First-principles data

Calculations on NdIr<sub>2</sub>P<sub>2</sub> (P4/nmm, no. 129) with r²SCAN yield a r2SCAN plasma frequency of 3.71 eV, a ρ(300 K) for 8 nm × 8 nm wire from r2SCAN of 47.6 micro-ohm cm, an electrical resistivity due to phonon scattering at 77 K, calculated with Ziman's formula and the r2SCAN functional of 4.47 micro-ohm cm, a τ<sub>Drude</sub> (300 K, r2SCAN) of 10.6 fs, a r2SCAN relative temperature coefficient of the electron-phonon resistivity, d(ln ρ)/dT, at 300 K of 0.384 % per K and a resistivity anisotropy ρ<sub>max</sub>/ρ<sub>min</sub> (r2SCAN) of 2.08. Calculations on Hf<sub>2</sub>ZrN<sub>4</sub> (3 0 2) (Pnma, no. 62) with r²SCAN yield an E<sub>surf</sub> of 1.90 J m⁻². Calculations on Ag<sub>8</sub>Au<sub>3</sub> (C2/m, no. 12) with r²SCAN yield a ρ<sub>calc</sub> of 12.66 g/cm³, a decomposition energy (negative if stable) of 1 meV atom⁻¹, an E<sub>coh</sub> per atom of 3.08 eV per atom and a D(E<sub>F</sub>) of 0.26 per eV per atom. Calculations on the (110) surface of V5C2 (C2/c) with r²SCAN yield an E<sub>surf</sub> of 3.20 J m⁻². With r²SCAN, we obtain for Ba<sub>2</sub>Zn<sub>3</sub>Al (P-6m2, no. 187) a bulk modulus K of 33 GPa. Calculations on Li<sub>2</sub>ZrS<sub>3</sub> (C2/m, no. 12) with BSE on r2SCAN yield a linear dichroism at the S 1s absorption edge of 0.08 Mb and a redshift of the first sulfur K-edge peak from the conduction band onset by the Bethe-Salpeter equation of 0.4 eV. With r²SCAN, we obtain for Sc<sub>5</sub>Si<sub>3</sub> (P6<sub>3</sub>/mcm, no. 193) a width of the hyperbolic energy window of 0.00 eV, a CIELAB chroma of 5, a lightness index L* of 77, a colour coordinate a* of -2, a CIE b* of 5 and a smallest principal plasma frequency ħω_p of 1.79 eV. Calculations on CaGd<sub>2</sub>Te<sub>4</sub> (C2/m, no. 12) with r²SCAN yield a total magnetic moment per atom of 0.00 μB per atom. With r²SCAN, we obtain for Sc<sub>2</sub>InS (R-3m, no. 166) a r2SCAN square-wire resistivity ρ (w = 8 nm, T = 300 K, any SOC correction included) of 40.7 micro-ohm cm, a Drude relaxation time at 300 K (r2SCAN, with any spin-orbit correction) of 12.2 fs, a phonon-limited resistivity at 77 K from the Ziman formula (r2SCAN, including any spin-orbit correction) of 4.70 micro-ohm cm, a r2SCAN plasma frequency of 3.77 eV, a d ln ρ<sub>e</sub>-ph/dT at T = 300 K (r2SCAN, SOC-corrected where applicable) of 0.366 % per K and a ρ<sub>max</sub>/ρ<sub>min</sub> over directions (r2SCAN, SOC-corrected where applicable) of 1.52. Calculations on Mg2GeO4 (Fd-3m) with r²SCAN yield a phonon frequency with the largest IR intensity of 404 cm-1, a maximum IR mode intensity of 2412 km/mol per formula unit, a total IR intensity per unit volume of 60.87 km/mol per Å³, an IR intensity ratio I<sub>max</sub>/ΣI of 57 % and a highest Γ-point phonon frequency without LO–TO splitting of 771 cm-1. Measurements on Mg2GeO4 (Fd-3m) find a highest zone-centre phonon of 777 cm⁻¹ (powder, Raman). Calculations on MgZn2Se3 (Cc) with Boltzmann equation in r2SCAN yield a κ<sub>ph</sub> anisotropy ratio (max/min, 300 K, r2SCAN-BTE) of 1.14, a minimum principal component of κ<sub>ph</sub>(300 K) from the BTE at the r²SCAN level of 10.71 W/(m·K), an average phonon linewidth-to-frequency ratio at 300 K from the Boltzmann transport equation with r2SCAN of 0.85 %, a mean κ<sub>lat</sub> at T = 300 K obtained by solving the phonon Boltzmann equation with r2SCAN force constants of 11.44 W/(m·K) and a r²SCAN κ<sub>l</sub>,avg at T = 300 K and grain size d = 20 nm of 2.64 W/(m·K). As measured, MgZn2Se3 (alloy, P63mc) has a thermal conductivity of 2.287 W/(m K) (295 K, photopyroelectric calorimetry). Calculations on Pt2SnBi3 (P21) with r2SCAN+rVV10 yield a bulk modulus K of 100 GPa. Calculations on CaY<sub>2</sub>BeO<sub>5</sub> (Pnma, no. 62) with r²SCAN yield a total magnetic moment per atom of 0.00 μB per atom. With r²SCAN, we obtain for Pt7InGe2 (I4/mmm) an average volume per atom of 16.4 A^3/atom. Calculations on Zr<sub>3</sub>P (1 0 1) (P4<sub>2</sub>/n, no. 86) with r²SCAN yield an E<sub>vac</sub> − E<sub>F</sub> of 3.46 eV. Calculations on CaZnSi<sub>2</sub>As<sub>4</sub> (I-4, no. 82) with HSE yield a calculated bandgap energy of 1.10 eV. With rev-vdW-DF2, we obtain for TaBO4 (I41/amd) an average volume per atom of 8.9 A^3/atom. In experiments on it, the volume is 8.82 Å³/atom (diffraction). Calculations on Mg<sub>2</sub>ZnTe<sub>3</sub> (Cc, no. 9) with HSE yield a total magnetic moment per atom of 0.00 μB per atom. Calculations on Ag<sub>2</sub>Ga<sub>2</sub>Te<sub>3</sub>Se (C2, no. 5) with HSEsol yield a formation enthalpy of -0.41 eV per atom. With r²SCAN, we obtain for K2Pt3SnSe6 (P-3m1) a lattice thermal conductivity along the most conductive direction at 300 K (BTE, r2SCAN) of 2.34 W/(m·K). Calculations on the (01-15) surface of Fe7Co (R-3m) with r²SCAN yield an E<sub>surf</sub> of 2.67 J m⁻². Calculations on TaBSe (Cmcm) with r2SCAN, intrinsic part, bands filled at 300 K yield a r2SCAN SHC of -177 ħ/e S/cm and a σ<sub>SH</sub> (r2SCAN, spin ∥ spin current) of 149 ħ/e S/cm. With r2SCAN, from the Fermi surface, we obtain for Y<sub>4</sub>CN (Imma, no. 74) a mean plasma energy ħω_p of 2.59 eV. With Boltzmann equation in PBEsol, we obtain for wakefieldite (YVO<sub>4</sub>) (temperature: 600) a directionally averaged lattice thermal conductivity κ<sub>l</sub> at 600 K from the phonon BTE with PBEsol force constants of 4.21 W/(m·K), a smallest principal value of the PBEsol BTE lattice thermal conductivity tensor at 600 K of 3.68 W/(m·K), a ratio of highest to lowest directional lattice thermal conductivity at 600 K from the Boltzmann transport equation with PBEsol of 1.43, an average phonon linewidth-to-frequency ratio at 600 K from the Boltzmann transport equation with PBEsol of 4.63 % and an interband tunnelling share of κ<sub>lat</sub> at 600 K (Boltzmann equation, PBEsol functional) of 14.56 %.